First-principles data

formula & symmetry & case & method & remark & result & experiment \\
\hline
NaGaIn$_{2}$Cl$_{6}$ & R-3 & - & r2SCAN & - & volume 26 Å³/atom & - \\
W6Ge2P & P-62m & - & r2SCAN & - & density 15.89 g/cm³; mean distance to the nearest neighbour 2.537 Å; lattice constant a 6.972 Å; lattice constant c 3.176 Å; mean distance from the W site to its first shell of neighbours 2.796 Å & - \\
Sr$_{2}$PbO$_{4}$ (strontium orthoplumbate) & P2$_{1}$/m & - & MACE-MPA-0 (machine-learned potential) & without LO-TO splitting & highest zone-center phonon frequency 616 cm-1 & - \\
Ra$_{2}$MgF$_{6}$ & I4/mmm & - & PBEsol & - & static dielectric constant 14 & - \\
F (fluorine) & R-3m & at 1.5 GPa & HSE06+D3 & - & calculated band gap 5.8 eV & - \\
RaZrO$_{3}$ & Pm-3m & - & PBEsol & - & highest zone-centre vibration of the computed cell 762.6 cm⁻¹ & - \\
YScN$_{2}$ & R3m & - & PET-MAD-S 1.6 (machine-learned potential) & - & formation energy -2.1 eV/atom & - \\
Be$_{2}$HgZnS$_{4}$ & Cm & - & DD-RSH-CAM & - & calculated band gap 3.3 eV & - \\
RbKNaAs & P63mc & - & PET-OMAD-S (machine-learned potential) & - & shear modulus (Hill average) 10.09 GPa; Young's modulus (Hill average) 24.77 GPa; elastic constant C11 33.37 GPa; elastic constant C12 12.87 GPa; elastic constant C13 5.46 GPa; elastic constant C33 25.27 GPa & - \\
rhombohedral NaCO3 & R-3c & - & PBEsol & - & density of states within about 0.2 eV of the Fermi level 0.840 states/eV per atom & - \\
InGaAl2Sb2As2 & Cm & +2.4% uniaxial strain along [010] & r2SCAN & - & calculated smallest direct gap 0.626 eV & - \\
AgInTe$_{2}$ (silver indium telluride) & R3m & - & PBEsol & - & elastic constant C13 27.99 GPa; elastic constant C33 63.09 GPa; elastic constant C44 9.78 GPa; Poisson's ratio (Hill average) 0.386; longitudinal speed of sound in a polycrystal 3.080 km/s; transverse speed of sound in a polycrystal 1.329 km/s & AgInTe2 (I-42d): longitudinal speed of sound = 3.12 km/s (at room temperature, by ultrasonic pulse-echo, on a polycrystal); AgInTe2 (diamond-like, I-42d): transverse speed of sound = 1.516 km/s (ceramic, ultrasonic resonance interference) \\
Au$_{2}$Al & Cmc2$_{1}$ & - & HSE06 & doubtful: it relaxed to a cell whose proportions differ from the given one's by over 8% & lowest optical phonon at the zone centre (negative if imaginary) 43.62 cm⁻¹ & - \\
Ca$_{4}$BiS$_{2}$Br & I4/mmm & - & BEEF-vdW & - & bulk modulus 39 GPa & - \\
RbLi2YCl6 & R-3 & at 6 GPa & MACE-MPA-0+D3(BJ) (machine-learned potential) & - & volume 23 Å³/atom & - \\
AlGaP$_{2}$ & P-4m2 & 1/1 SL & r2SCAN & - & density 3.226 g/cm³; mean distance to the nearest neighbour 2.367 Å; lattice constant a 3.867 Å; lattice constant c 5.463 Å; mean distance from Ga to its 4 nearest neighbours 2.367 Å; mean distance from Al to its 4 nearest neighbours 2.367 Å & - \\
HfCo3Al2 & P4/mmm & - & PBEsol & - & lowest optical phonon at the zone centre (negative if imaginary) 102.6 cm⁻¹ & - \\
Sb2Ga2S5Se & C2 & - & mBJ & doubtful & hole mass (harmonic mean over directions) 1.118 m_e & - \\
InGaSb$_{2}$P$_{4}$ & Amm2 & - & LAK & doubtful: it includes the strain energy of another functional's geometry & formation energy 0.1 eV/atom & - \\
L12 Pt$_{3}$Sn & - & - & mBEEF & - & volume 16 Å³/atom & volume = 16.00 Å³/atom (diffraction) \\
Mg$_{3}$VO$_{4}$ & P2/c & -2.4% equibiaxial strain in (100) & r2SCAN & - & volume 9 Å³/atom & - \\
orthorhombic ordered In0.5Al0.5GaPBi & Amm2, No. 38 & - & GAM & - & formation energy 0.2 eV/atom & - \\
Au$_{2}$Al$_{3}$ & P-3m1 & - & PBEsol & - & formation energy -0.4 eV/atom & - \\
Al$_{3}$PSb$_{2}$ & P3m1 & - & PBEsol on HSE06 bands + SOC & - & electron mobility at 300 K (mean over directions) 1405 cm²/(V s); electron mobility at 300 K (in the basal plane) 1565 cm²/(V s); electron mobility at 300 K (along c) 1085 cm²/(V s); hole mobility at 300 K (mean over directions) 723.0 cm²/(V s); hole mobility at 300 K (in the basal plane) 1004 cm²/(V s); hole mobility at 300 K (along c) 160.3 cm²/(V s) & - \\